Simulation summary

Compound & Space group & System & Method & Result & measured \\
\hline
tetragonal ruthenium sesquisilicide & No. 116 & -0.75% biaxial strain in the (001) plane & GGA-PBEsol & a-axis lattice constant 5.508 Å; lattice parameter c 8.904 Å; density ρ 7.041 g/cm^3; average nearest-neighbor distance 2.313 Å; shortest Si nearest-neighbour distance 2.290 Å; longest Si bond length in the first coordination shell 2.410 Å & unstrained Ru2Si3 (tetragonal, P-4c2): a = 5.52 Å, density = 6.96 g/cm³ (300 K) \\
rhombohedral LaCuPCl & No. 160 & - & GGA-PBE & a-axis lattice constant 4.565 Å; lattice parameter c 21.44 Å; density ρ 3.461 g/cm^3; average nearest-neighbor distance 2.321 Å & - \\
alpha-LiAlO2 & R-3m & - & DFT-LDA & a-axis lattice constant 2.779 Å; lattice parameter c 13.97 Å; density ρ 3.516 g/cm^3; average nearest-neighbor distance 1.942 Å; shortest Li nearest-neighbour distance 2.073 Å; longest Li bond length in the first coordination shell 2.073 Å & a = 2.799, c = 14.18 Å, density = 3.4 g/cm³ (α, theoretical density) \\
tetragonal LaPd₂As₂ & No. 139 & +1% biaxial strain in the (001) plane & DFT-LDA & a-axis lattice constant 4.289 Å; lattice parameter c 10.16 Å; density ρ 8.911 g/cm^3; average nearest-neighbor distance 2.652 Å; shortest La nearest-neighbour distance 3.277 Å; longest La bond length in the first coordination shell 3.325 Å & - \\
rhombohedral MgZnGaAl₃O₈ & No. 160 & +0.8% biaxial strain in the (0001) plane & GGA-PBEsol & a-axis lattice constant 5.799 Å; lattice parameter c 14.19 Å; density ρ 4.439 g/cm^3; average nearest-neighbor distance 1.937 Å; shortest O nearest-neighbour distance 1.921 Å; longest O bond length in the first coordination shell 1.994 Å & - \\
monoclinic Pt₃IrGe₂Si₂ & No. 6 & +3% biaxial strain in the (010) plane & GGA-PBEsol & a-axis lattice constant 5.756 Å; b lattice parameter 3.493 Å; lattice parameter c 6.208 Å; density ρ 13.02 g/cm^3; average nearest-neighbor distance 2.457 Å; shortest Ir nearest-neighbour distance 2.410 Å & - \\
hexagonal MnNiP & No. 189 & - & GGA-PBEsol & a-axis lattice constant 5.781 Å; lattice parameter c 3.404 Å; density ρ 7.311 g/cm^3; average nearest-neighbor distance 2.233 Å; shortest Mn nearest-neighbour distance 2.312 Å; longest Mn bond length in the first coordination shell 2.648 Å & - \\
Ni2CuSn & Ama2 & - & GGA-PBEsol & a-axis lattice constant 4.237 Å; b lattice parameter 9.222 Å; lattice parameter c 5.252 Å; density ρ 9.699 g/cm^3; average nearest-neighbor distance 2.531 Å; shortest Cu nearest-neighbour distance 2.502 Å & - \\